DFT results

crystal  space group  system  functional  remark  cell volume per atom [Å^3/atom]  lab value
SrRu2GeP  I4mm  -  GGA-PBEsol  -  18  -
monoclinic PtSnS2TeSe  No. 12  -  rVV10  -  25  -
tetragonal barium zirconium oxide  No. 140  +1.5% equibiaxial strain in (001)  r2SCAN-L  doubtful  15  unstrained BaZrO3 (Pm-3m): volume 14.73 Å³/atom (diffraction)
orthorhombic Pb3S2Se  No. 71  -  optB88-vdW  -  28  -
AlP  P42/mnm  -  SCAN+rVV10  -  21  -
hafnium indium carbide MAX phase  -  at 16 gigapascals  TPSS  -  16  -
In4Al2PSb5  P3m1  -  GGA-PBEsol  -  31  -
Rb2KAu3Sb2  R-3m  at 2 GPa  LDA  -  28  -
Ba2AgO2I  R-3m  -  GGA-PBEsol  -  28  -
tetragonal Ga3N2As  No. 119  -  r²SCAN  -  15  -
Sc3GeC  Pm-3m  -  r²SCAN  -  17  -
CaLa2Cd3  P4/mmm  -  BEEF-vdW  -  31  -
TaIrPtNi  I-4m2  -  r²SCAN  -  14  -
orthorhombic Ga3AgSc2  No. 25  at 12 gigapascals  PET-OMat-S (machine-learned potential)  -  16  -
Ca8SnGeP2  I4/mmm  at 1 GPa  r2SCAN+SOC  -  29  -
wurtz-kesterite ZnAg2SiS4  -  -  PET-OMAD-S+D3(BJ) (machine-learned potential)  -  20  -
orthorhombic InTlS  No. 63  -  HSE  -  29  -
I8BrCl3  P1  -1.5% biaxial strain in the (100) plane  HSE06+D3(BJ)  -  38  -
CuAu-ordered copper aluminum selenide  No. 115  -  GGA-PBEsol  -  21  CuAlSe2 (I-42d): volume 21.54 Å³/atom (diffraction)
rhombohedral AlScBi2O6  No. 146  -  TM  -  12  -
rhombohedral PbAg2SrCl6  No. 148  +1.5% uniaxial strain parallel to [1-100]  r²SCAN  -  29  -
monoclinic Sn2Ca4TeSe5  No. 12  -  GGA-PBEsol  doubtful: it relaxed to a cell whose proportions differ from the given one's by over 8%  27  -
Zn4SSe3  P-43m  -  AM05  -  22  -
monoclinic Zn5Pt  No. 10  -  r²SCAN  -  14  -